Calculated properties

| Crystal | Symmetry | Case | Theory | Remark | Result | observed |
|---|---|---|---|---|---|---|
| Ni2GeSi | P2_1/m, No. 11 | (010) facet, 6.8 Å film | DFT (PBEsol) | doubtful: the k-mesh, or the interpolation on it, may be too coarse | density of states within about 0.2 eV of the Fermi level 0.429 states/eV per atom | - |
| corundum V2O3 | - | (0001) facet, 9.5 Å film | DFT (PBEsol) | - | mean distance to the nearest neighbour 1.878 Å; distance between the film's outermost nuclei 8.306 Å; shortest distance between two atoms 1.770 Å | - |
| P2S3 | C2/m, No. 12 | - | PBE+D3(BJ) | - | shear modulus (Hill average) 25.89 GPa; Young's modulus (Hill average) 59.48 GPa; highest zone-centre vibration of the computed cell 444.3 cm⁻¹ | - |
| CoCu | R-3m | (11-20) surface, 7.5 Å film | DFT (PBE) | - | surface energy 1.96 J/m2 | - |
| Ga4AlAsSb4 | Cm, No. 8 | - | PET-OMAD-S (machine-learned potential) | - | energy of formation -0.15 eV/atom | - |
| Al2GaN3 | P3m1, No. 156 | boron-on-gallium substitution (site 2 of 2), 1 in 8 | DFT (PBE) | - | lattice constant a 3.133 Å; lattice constant c 15.16 Å; mean distance from the doped site to its 4 nearest neighbours 1.681 Å; change in volume per atom -2.452 % | - |
| In2TeS | P3m1, No. 156 | - | PBE+D3(BJ) | - | elastic constant C44 10.02 GPa | - |
| NiP2SnSe6 | C2, No. 5 | - | HSE03 | - | largest spin moment on one atom 1.447 μB | - |
| Pt3Ru | Imm2, No. 44 | - | DFT (r2SCAN) | doubtful: it includes the strain energy of another functional's geometry | energy of mixing from Ru and Pt in the P63/mmc structure 63.66 meV/atom | - |
| AlY2Si2 | Immm, No. 71 | (100) facet, 8.1 Å film | PW91 | doubtful | density of states within about 0.2 eV of the Fermi level 0.634 states/eV per atom | - |
| zinc-blende BiIn | - | (110) facet, 9.7 Å film | DFT (r2SCAN) | doubtful: it includes the strain energy of another functional's geometry | surface energy 0.32 J/m2 | - |
| MnPtSb | F-43m | Ge substituting for Sb, 1 in 8 | DFT (PBE) | - | substitution energy 0.27 eV | - |
| TaFePbSnO6 | F-43m, No. 216 | - | DFT (PBE) | not the ground state | net moment 0.50 μB/atom | - |
| Na3I2Br | P-6m2, No. 187 | (11-20) facet, 4.3 Å film | hybrid DFT (HSE06) | - | ionization energy 7.26 eV | - |
| Li4NH | C2/c, No. 15 | carbon-on-nitrogen substitution, 1 in 4 | DFT (PBEsol) | - | calculated widest gap near the Fermi level 0.978 eV; calculated gap between filled and empty levels 0.000 eV | - |
| NbMnGe | P-62m | (10-10) surface, 11.0 Å film | DFT-LDA | - | surface energy 2.84 J/m2 | - |
| AlIn2PAs2 | Imm2, No. 44 | (010) facet, 12.5 Å film | DFT (r2SCAN) | - | calculated smallest direct gap 1.453 eV | - |
| 2H-WTe2 | - | sheet, 1 layer | RPBE | - | electron affinity 3.45 eV | - |
| HfZr3N4 | Imm2 | Cl substituting for N (next to 2 Hf and 4 Zr), 25% Cl | DFT (r2SCAN) | - | density of states within about 0.4 eV of the Fermi level 0.371 states/eV per atom | - |
| NbP | I4_1md, No. 109 | (110) facet, 8.2 Å film | revPBE | doubtful: it includes the strain energy of another functional's geometry | surface energy 2.01 J/m2 | - |
| SnSi2CGe2 | Imm2, No. 44 | (010) facet, 5.8 Å film | PBEsol+D3(BJ) | - | work function 4.91 eV | - |
| MoWSe4 | C2/m, No. 12 | sheet, 2 layers | hybrid DFT (HSE06) | - | calculated smallest direct gap 1.825 eV | bulk MoWSe4 (alloy, P63/mmc): smallest direct gap = 1.56 eV (optical absorption at room temperature) |
| SnCoCu2S4 | I-42m, No. 121 | chromium-on-cobalt substitution, 1 in 4 | DFT (r2SCAN) | - | substitution energy 0.01 eV | - |
| PbMgSeTe | R3m, No. 160 | neutral lithium in an interstitial position, 28-atom cell, from the pure elements | DFT (PBE) | doubtful | defect formation energy -0.13 eV | - |
| Si5Ge7N16 | P1, No. 1 | neutral nitrogen-site vacancy (site 16 of 16), 28-atom cell, from the pure elements | SCAN | doubtful: it includes the strain energy of another functional's geometry | defect formation energy 4.14 eV | - |
| BiSbS3 | R3m, No. 160 | sheet, 3 layers | HSE06@PBE | doubtful | electron affinity 5.02 eV | - |
| SnTiSi8C10 | R3m, No. 160 | - | PET-OMat-S+D3(BJ) (machine-learned potential) | - | elastic constant C44 85.78 GPa; highest zone-centre vibration of the computed cell 922.7 cm⁻¹; Poisson's ratio (Hill average) 0.231; longitudinal speed of sound in a polycrystal 9.790 km/s; transverse speed of sound in a polycrystal 5.792 km/s; elastic Debye temperature 857.1 K | - |
| Ga2SeS | Cm, No. 8 | sheet, 2 layers | PBE+D3 | doubtful | electron affinity 3.76 eV | - |
| zinc-blende HgSe | F-43m, No. 216 | - | DFT (r2SCAN) | - | volume 29.7 Å³/atom | volume = 27.98 Å³/atom (diffraction) |
| Sn2Si3Ge5 | Cm, No. 8 | neutral germanium-site vacancy (site 4 of 5), 30-atom cell, from the pure elements | DFT-LDA | doubtful: it includes the strain energy of another functional's geometry | defect formation energy 2.68 eV | - |
| InLuO3 | C2/m, No. 12 | (100) facet, 11.7 Å film | DFT (PBE) | - | ionization energy 6.24 eV | - |
| Ti2N2S | Cmc2_1, No. 36 | - | DFT (PBE) | - | mean electronic relative permittivity 7.810 | - |